Computed values

* LiCuMnF6 (P42nm): r²SCAN total magnetic moment per atom 0.33 μB per atom
* MoZr2HfO8 (#115): HSE06@PBE computed band gap 2.46 eV
* Ga2AlPAs2 (P3m1): GGA-PBEsol formation energy from the elements -0.38 eV/atom
* inverse spinel Ga2MgO4 (#74), -0.8% axial strain in the [010] direction: r²SCAN unit-cell parameter a 5.817 Å, lattice constant b 5.851 Å, cell length c 8.273 Å, density 5.372 g/cm^3, average nearest-neighbor distance 1.905 Å, shortest Ga nearest-neighbour distance 1.851 Å [experiment: unstrained Ga2MgO4 (spinel, Fd-3m): density 5.298 g/cm³ (X-ray density)]
* SnPbNa2O4 (#187), at a pressure of 10 GPa: PBE+D3(BJ) D(E) averaged from about 0.2 eV below to about 0.2 eV above EF 0.127 states/eV per atom
* Ni2CoMn (#47): GGA-PBE cell volume per atom 11.5 Å3/atom
* berndtite (SnS2) (#164), sheared by +1.5% between the [11-20] and [0001] axes: GW (G0W0@PBE) (remark: doubtful: the k-points may have missed a band edge, or a crossing of bands) computed band gap 1.98 eV [experiment: unstrained SnS2 (CdI2 type, berndtite, P-3m1): band gap 2.2 eV]
* Ga3PNSb (#44): LDA D(E) averaged from about 0.2 eV below to about 0.2 eV above EF 0.218 states/eV per atom
* hcp Rh (P63/mmc), at 6 GPa: GGA-PBEsol (remark: without LO-TO splitting) top zone-centre optical mode 268 cm^-1
* MoVO5 (#85), +2.4% (001) biaxial strain: rev-vdW-DF2 total magnetic moment per atom 0.09 μB per atom
* SnSi2Ge3 (P3m1), +1% biaxial strain in the (0001) plane: r²SCAN cell volume per atom 24.0 Å3/atom
* cubic K2TeCl6 (Fm-3m), at 1 GPa: B3LYP computed lowest direct band-gap energy E_dir 3.841 eV
* In5BN6 (P31m): GFN1-xTB (tight binding) bulk modulus B 99 GPa
* HfZr2NbO8 (Pmm2): WC (remark: doubtful: the average over energy may be far from the value at the Fermi level itself, and can even change the other way) D(E) averaged from about 0.4 eV below to about 0.4 eV above EF 0.257 states/eV per atom
* Sb4SeTe5 (#8), at a pressure of 1 GPa: r2SCAN+D3(BJ) unit-cell parameter a 15.11 Å, lattice constant b 4.187 Å, cell length c 9.814 Å, density 6.466 g/cm^3, average nearest-neighbor distance 2.810 Å, shortest Sb nearest-neighbour distance 2.624 Å
* Ni2PtFe3 (#123): GGA-PBEsol (remark: doubtful: it includes the strain energy of another functional's geometry) formation energy from the elements -0.06 eV/atom
* TaHfC2 (#166): PET-OMAD-S (machine-learned potential) (remark: without LO-TO splitting) top zone-centre optical mode 697 cm^-1
* InS (#186): r²SCAN cell volume per atom 27.6 Å3/atom [experiment: InS (Pnnm): volume 23.29 Å³/atom (diffraction)]
* LiAgGeO3 (Pmm2), -0.5% uniaxial strain along [001]: GGA-PBE longest center-to-vertex distance in the Ag coordination polyhedron 2.507 Å, average Poisson strain 0.092 %
* rhombohedral AgBiSe2 (R-3m): GGA-PBEsol lowest zone-centre optic mode frequency (negative when imaginary) 69.54 cm^-1
* TlYCdN2 (Pmm2): GGA-PBEsol cell volume per atom 21.3 Å3/atom
* CdPtC2 (#129), at a pressure of 15 GPa: GGA-PBE cell volume per atom 12.5 Å3/atom
* Cd2AsI (P3m1), +4.5% shear strain between [0001] and [1-100]: r2SCAN+rVV10 elastic strain energy 0.564 meV per atom, shear stress 0.099 GPa
* Sn4ZrS10 (#164), +1.6% (0001) biaxial strain: PET-OMat-S+D3(BJ) (machine-learned potential) elastic strain energy 5.116 meV per atom, average in-plane stress (tensile positive) 2.169 GPa